| Formula | Symmetry | Case | Theory | Calculated energy band gap [eV] | observed |
|---|---|---|---|---|---|
| anatase TiO2 | I41/amd | +2% biaxial strain in the (001) plane | B3LYP | 3.8 | unstrained TiO2 (anatase, I41/amd): band gap = 3.14 eV (powder, single-beam photoacoustic spectroscopy) |
| Hf4Nb4Mo | I4/mmm, no. 139 | +1.2% uniaxial strain along [100] | DFT-PBEsol | 0.0 | - |
| C5H4O3 | P21/c, no. 14 | at 2 GPa | rVV10 | 3.2 | - |
| MnNiGe | P63/mmc | - | r2SCAN-L | 0.0 | - |
| BaSrTi2Sn4O12 | I4mm | - | DFT-HSE06 | 2.4 | - |
| Fe6C3N2 | R-3m, no. 166 | on the lattice of Al6C3N2 | DFT-HSE06 | 0.0 | - |
| Sn3Se4Te2 | P3m1, no. 156 | at 3 GPa | HSE06+D3(BJ) | 0.0 | - |
| PbWS2Se2 | P-3m1, no. 164 | on the lattice of SnWS2Se2 | rev-vdW-DF2 | 0.0 | - |